Computed values

1. niobium(II) sulfide in P-6m2: DFT (r2SCAN) volume 15.6 Å³/atom; vs measured: volume = 15.55 Å³/atom (diffraction)
2. Pb3SnTe4 in C2/m: SevenNet-0 (machine-learned potential) bulk modulus 39 GPa
3. Ta2Ti2WRu3 in P4/mmm, 4 + 4 superlattice: DFT (r2SCAN) energy of formation -0.48 eV/atom
4. InGaBiAs in Pmm2, 1 + 1 superlattice: PET-MAD-S 1.6 (machine-learned potential) energy of formation -0.17 eV/atom
5. Fe4Ti2SiGe in P4/nmm, 2 + 2 superlattice: LC-ωPBE (remark: doubtful: differences from other cells or methods may come from unequal k-meshes, smearings or other settings) calculated band gap 6.41 eV
6. Rh6IrPt in P4/mmm, 1 + 1 superlattice: DFT (r2SCAN) density of states within about 0.4 eV of the Fermi level 1.325 states/eV per atom
7. MgGeSbAs in I212121, 3 + 3 superlattice: PET-MAD-S 1.6 (machine-learned potential) energy of formation -0.22 eV/atom
8. MoCr5 in Cmmm: SevenNet-0 (machine-learned potential) energy of formation -0.01 eV/atom
9. VWB4 in Pmma, 2 + 2 superlattice: TASK density of states within about 0.4 eV of the Fermi level 0.386 states/eV per atom
10. ordered IrSn0.5Ge0.5 in P-3m1, 2 + 2 superlattice: DFT (r2SCAN) volume 17.9 Å³/atom
11. NbRuCoPt in Pmmm: DFT (r2SCAN) lattice constant a 3.742 Å, lattice constant b 3.771 Å, lattice constant c 3.956 Å, density 13.33 g/cm³, mean distance to the nearest neighbour 2.656 Å, mean distance from Nb to its 12 nearest neighbours 2.704 Å
12. W2CoIr in Pmma, 2 + 2 superlattice: OFR2 density of states within about 0.4 eV of the Fermi level 0.791 states/eV per atom